{"compound": "α-LiH2N", "space_group": "I-4", "observed": "a = 5.037, c = 10.278 Å, density 1.18 g/cm³ (tetragonal)", "method": "GGA-PBEsol", "lattice parameter a [angstrom]": 4.895, "c-axis lattice parameter [angstrom]": 10.22, "volumetric mass density [g/cc]": 1.246, "average nearest-neighbor distance [angstrom]": 1.291, "distance from nitrogen to the closest atom in its first coordination shell [angstrom]": 1.031, "first-shell N bond distance (max.) [angstrom]": 1.033}
{"compound": "Mo4SeTe7", "space_group": "Pm", "system": "biaxial ε∥ = +3%, (001) plane", "method": "rev-vdW-DF2", "lattice parameter a [angstrom]": 6.250, "b [angstrom]": 3.610, "c-axis lattice parameter [angstrom]": 13.76, "volumetric mass density [g/cc]": 7.252, "average nearest-neighbor distance [angstrom]": 2.706, "distance from molybdenum to the closest atom in its first coordination shell [angstrom]": 2.577}
{"compound": "MgZn3Sn2Si2N8", "space_group": "C2", "system": "under uniaxial strain of -1.2% in the [100] direction", "method": "GGA-PBE", "lattice parameter a [angstrom]": 6.523, "b [angstrom]": 9.030, "c-axis lattice parameter [angstrom]": 6.597, "volumetric mass density [g/cc]": 5.351, "average nearest-neighbor distance [angstrom]": 1.881, "distance from tin to the closest atom in its first coordination shell [angstrom]": 2.069}
{"compound": "WPtS4", "space_group": "P2/m", "method": "PBE+D3(BJ)", "lattice parameter a [angstrom]": 5.205, "b [angstrom]": 3.395, "c-axis lattice parameter [angstrom]": 6.216, "volumetric mass density [g/cc]": 7.671, "average nearest-neighbor distance [angstrom]": 2.402, "conventional unit cell angle β [°]": 91.71}
{"compound": "Li2TaNbO6", "space_group": "R-3", "system": "biaxial ε∥ = +2.4%, (0001) plane", "method": "GGA-PBEsol", "lattice parameter a [angstrom]": 5.286, "c-axis lattice parameter [angstrom]": 13.49, "volumetric mass density [g/cc]": 5.855, "average nearest-neighbor distance [angstrom]": 2.002, "distance from niobium to the closest atom in its first coordination shell [angstrom]": 1.988, "first-shell Nb bond distance (max.) [angstrom]": 1.988}
{"compound": "LaI2 (lanthanum diiodide)", "system": "atomically thin sheet", "method": "GGA-PBEsol", "lattice parameter a [angstrom]": 3.878, "average nearest-neighbor distance [angstrom]": 3.318, "out-of-plane distance between the outermost atoms [angstrom]": 3.738, "distance from iodine to the closest atom in its first coordination shell [angstrom]": 3.318, "first-shell I bond distance (max.) [angstrom]": 3.878}
{"compound": "CaHfAl5Sb5", "space_group": "Cm", "system": "biaxial ε∥ = +0.5%, (010) plane", "method": "GGA-PBEsol", "lattice parameter a [angstrom]": 13.91, "b [angstrom]": 3.975, "c-axis lattice parameter [angstrom]": 11.05, "volumetric mass density [g/cc]": 5.840, "average nearest-neighbor distance [angstrom]": 2.815, "distance from antimony to the closest atom in its first coordination shell [angstrom]": 2.695}
{"compound": "W2CrCo3Ga2", "space_group": "Pn-3m", "method": "GGA-PBE", "lattice parameter a [angstrom]": 5.906}